Simulation summary

compound; space group; system; experimental value; theory; remark; result
manganese(II) chloride; P-3m1; -; -; r²SCAN+rVV10; -; volume per atom 22.4 Å^3/atom
AlNbN2; P63mc; -; -; r²SCAN; -; "shear modulus of elasticity 124 GPa; Young's modulus E 321 GPa"
Cu2SeS; Pna21; (001) surface; -; r²SCAN; -; E_surf 0.45 J/m²
(001)-oriented LiCoP2O7 surface; P21; on: anion, u: Co 1; -; r²SCAN+U with 1 eV on Co; -; ΔE_H* (anion site) -2.31 eV
Pb15TcO16; P4mm; -; -; r²SCAN+rVV10; the magnetic order is undecided; net magnetization 0.09 Bohr magnetons per atom
K12Hg2BiTe5; R-3m; -; -; r²SCAN; -; high-frequency dielectric constant ε∞ (r2SCAN) 4.29
Y4Si2PO8Cl; P21/m; -; -; r²SCAN; -; volume per atom 14.0 Å^3/atom
Ge4TeSe3; R3m; -; Ge4TeSe3 (alloy, P63mc): bulk modulus 20 GPa (synchrotron powder XRD in a diamond anvil cell); r²SCAN+rVV10; -; K0 37 GPa